Calculated properties

Crystal & Symmetry & Case & Functional & Remark & Theoretical band-gap energy [eV] & observed \\
\hline
α-magnesium hydride & - & - & r2SCAN & - & 4.38 & - \\
Zn2SnGeO6 & R3 & +2.25% biaxial strain in the (0001) plane & HSE06@PBE & - & 3.32 & - \\
SnInLi₂ & #225 & under 4 GPa pressure & r2SCAN & - & 0.00 & - \\
GaIn₂Se₂S₂ & #156 & under 4 GPa pressure & PBE+D3(BJ) & - & 0.00 & - \\
SiGe & P-6m2 & - & GFN1-xTB (tight binding) & - & 0.22 & Si0.5Ge0.5 (alloy, amorphous): optical gap = 1.43 eV (film, hydrogenated a-Si,Ge:H, about 50 at.% Ge, magnetron sputtered, Tauc plot) \\
GaAg₄Fe₂Si & #166 & - & PBE & - & 0.00 & - \\
PbMgAs₂ & #156 & - & r2SCAN & - & 0.00 & - \\
GaBNP & P-6m2 & - & PBE+D3(BJ) & - & 0.70 & - \\
TaScLi₂ & #25 & +1.5% [100] uniaxial strain, lateral dimensions fixed & LDA & - & 0.00 & - \\
Sn₂CdCa & #123 & - & PBE+SOC & - & 0.00 & - \\
ordered TiTe₀.₂₅S₀.₇₅ & #187 & - & PBEsol & - & 0.00 & - \\
CoRuNbTi & #99 & - & LDA (VWN) & - & 0.00 & - \\
Mg2GeSiO6 & Cc & +3% shear strain between [100] and [010] & HSEsol & - & 5.37 & - \\
PbGeSi4N8 & R3m & - & WC & - & 0.78 & - \\
Heusler Pd₂LiGe & #225 & - & AM05 & - & 0.00 & band gap = 0 eV (a metal, no gap) \\
B4 magnesium oxide & - & +2.4% [0001] uniaxial strain, lateral dimensions fixed & HSE06@PBE & - & 5.02 & unstrained MgO (Fm-3m): band gap = 7.7 eV (direct, optical) \\
Ni₂CoPtSi₈ & #99 & - & r2SCAN & - & 0.00 & - \\
ordered Ge₀.₁₂₅Si₀.₈₇₅ & #6 & +2.4% [001] uniaxial strain, lateral dimensions fixed & B3PW91 & - & 1.26 & - \\
h-BN & P63/mmc & - & PW91 & - & 3.55 & band gap = 6.4 eV (hexagonal, approximate) \\
rhombohedral BiFeO3 & R3c & -0.8% uniaxial strain along [0001] & PBE & not the ground state & 0.00 & - \\
GaInAs₂N₄ & #156 & - & r2SCAN & - & 0.00 & - \\
PTaC₂ & #186 & - & PBE+D3(BJ) & - & 0.00 & - \\
V₄SrCs₂O₁₂ & #123 & uniaxial strain ε = +1.5% along [001] & AM05 & - & 2.59 & - \\
SnW₃S₆Se₂ & #6 & biaxially strained by +1% in the (001) plane & PBE+D3(BJ) & - & 0.00 & - \\